Calculated properties

At the DFT-HSE06 level, Zn2Cd2MgTe5 (Imm2, orthorhombic) shows a computed E_g of 2.0 eV. According to DFT-r2SCAN, Ca3SbBr3 (Pm-3m) has a formation energy of -2.0 eV atom⁻¹. At the PET-OMat-S (machine-learned potential) level, V2ZrN3 (P4/mmm, tetragonal) shows a volume of 10 Å3/atom. At the DFT-r2SCAN level, TiZr3O8 (P-43m, cubic) shows a unit cell dimension a of 5.078 angstrom, a mass density of 5.702 g/cm³ and an average nearest-neighbor distance of 2.000 angstrom. According to PET-OMat-S (machine-learned potential), Sc2Te (I4/mmm, tetragonal) ((001) in-plane biaxial strain of +3%) has a strain energy per atom of 12.93 meV atom⁻¹ and an average in-plane normal stress (+ tensile, − compressive) of 2.748 GPa. According to evGW0@r2SCAN, Sr2SnO4 (P21/m) (at 4 GPa) has a computed E_g (direct) of 4.919 eV. As measured, Sr2SnO4 (Cmce) at ambient pressure has an optical gap of 4.6 eV (roughly, at an unstated temperature, by optical absorption). According to PET-OMat-S+D3(BJ) (machine-learned potential), NbVO5 (P4/nmm, tetragonal) has an isotropic shear modulus μ (Hill approximation) of 32.54 GPa, a VRH Young's modulus of 81.98 GPa, an elastic tensor component C11 of 187.1 GPa, an elastic tensor component C12 of 73.15 GPa, an elastic tensor component C13 of 32.52 GPa and an elastic tensor component C33 of 37.50 GPa. According to r2SCAN+rVV10, CoAsO4 (C2/m, monoclinic) ((100) in-plane biaxial strain of -1.2%) has a strain energy per atom of 5.148 meV atom⁻¹ and an average in-plane normal stress (+ tensile, − compressive) of -6.857 GPa. According to DFT-r2SCAN, V2CuAl (P4/mmm) has a bulk resistivity at room temperature of 19 μΩ·cm. According to DFT-PBEsol, AlInCu2S3Se (P1, triclinic) (remark: without LO-TO splitting) has a top zone-centre optical mode of 416 cm-1. At the DFT-PBEsol level, RuPSe (P2_1/c, monoclinic) ((001) in-plane biaxial strain of +1.5%) shows a strain energy per atom of 8.925 meV atom⁻¹ and an average in-plane normal stress (+ tensile, − compressive) of 5.782 GPa. At the DFT-r2SCAN level, Ti2B (R-3m, rhombohedral) shows a volume of 14 Å3/atom. According to DFT-HSE06, NiLaGe (P-6m2, hexagonal) has a computed E_g of 0.0 eV. According to PET-OMAD-S (machine-learned potential), sulvanite-type VCu3Te4 (P-43m, cubic) has an incompressibility of 29 GPa. According to DFT-PBEsol, CoNbTi4 (P4/mmm, tetragonal) (applied [001]–[100] shear of +2.25%) has a N(E) within ~0.2 eV of E_F of 1.141 states/eV per atom, an electron spin polarization in an energy window around E_F of -0.36 %, a strain energy per atom of 1.331 meV atom⁻¹ and a shear stress τ of 1.191 GPa. According to DFT-r2SCAN, NbSi5C6 (P3m1) has a mass density of 3.841 g/cm³, an average nearest-neighbor distance of 1.907 angstrom, a unit cell dimension a of 3.123 angstrom, a c-axis lattice parameter of 15.63 angstrom and a mean bond length between the Nb site and its 4 nearest neighbours of 2.069 angstrom. According to WC, In2Ga3Sb5 (I-4m2) has a computed E_g of 0.0 eV. Experiment gives Ga0.6In0.4Sb (alloy, F-43m) a band gap of 0.4 eV (polycrystal, 300 K, electrical and optical). According to AM05, GaAl3C2O2 (Fmm2, orthorhombic) has a volume of 11 Å3/atom. At the DFT-PBEsol level, RuCr3 (Immm, orthorhombic) shows a N(E) within ~0.2 eV of E_F of 1.087 states/eV per atom, an average electron speed at the Fermi level of 3.281 10⁵ m/s, an isotropic shear modulus μ (Hill approximation) of 128.1 GPa, a VRH Young's modulus of 335.3 GPa, a VRH Poisson's ratio of 0.309 and a longitudinal acoustic velocity (polycrystalline average) of 7.165 km s⁻¹. According to DFT-HSE06, Mg2Fe (Cmcm, orthorhombic) has a computed E_g of 0.0 eV. At the optB88-vdW level, Sc4NS3 (Cmmm, orthorhombic) shows a volume of 16 Å3/atom. According to DFT-PBEsol, Ga5PSb4 (R3m) (remark: without LO-TO splitting) has a top zone-centre optical mode of 338 cm-1. According to DFT-r2SCAN, Al4NSb3 (I-42m) (+4.5% uniaxial strain along [110]) has a mean ε_trans of -1.270 %. At the rVV10 level, CAl4Cl6O (R3m) shows an electron band mass of 1.58 mₑ. At the HISS level, Cu4Si (Im-3m, cubic) shows a computed E_g of 0.0 eV. At the Hartree-Fock level, NbFeO4 (Pnc2, orthorhombic) (remark: not the ground state) shows a lowest zone-centre optic mode frequency (negative when imaginary) of 167.5 cm-1. At the DFT-PBEsol level, TlLaSSe (P-6m2, hexagonal) shows an elastic tensor component C13 of 29.93 GPa, an elastic tensor component C33 of 63.25 GPa, an elastic tensor component C44 of 20.51 GPa, a VRH Poisson's ratio of 0.302, a longitudinal acoustic velocity (polycrystalline average) of 3.274 km s⁻¹ and a S-wave velocity of the polycrystalline material of 1.744 km s⁻¹. At the DFT-r2SCAN level, Zn2Cd4Se5Te (P3m1, trigonal) (1.5 GPa) shows a lowest zone-centre optic mode frequency (negative when imaginary) of 20.44 cm-1. At the DFT-PBEsol level, MoNb2 (Cmcm, orthorhombic) shows an incompressibility of 212 GPa. At the DFT-PBEsol level, Ni3C (R-3c) (+2% biaxial strain in the (10-10) plane, other dimensions held) shows a lowest zone-centre optic mode frequency (negative when imaginary) of 127.8 cm-1. According to DFT-PBEsol, TiCoGe (P-62m) (+3.6% biaxial strain in the (0001) plane, other dimensions held) has an average nearest-neighbor distance of 2.494 angstrom, a smallest first-neighbour distance of titanium of 2.643 angstrom and a first-shell Ti bond distance (max.) of 3.253 angstrom. According to DFT-HSE06, PbGa2HgBr4 (C2/m, monoclinic) (remark: without LO-TO splitting) has a top zone-centre optical mode of 129 cm-1.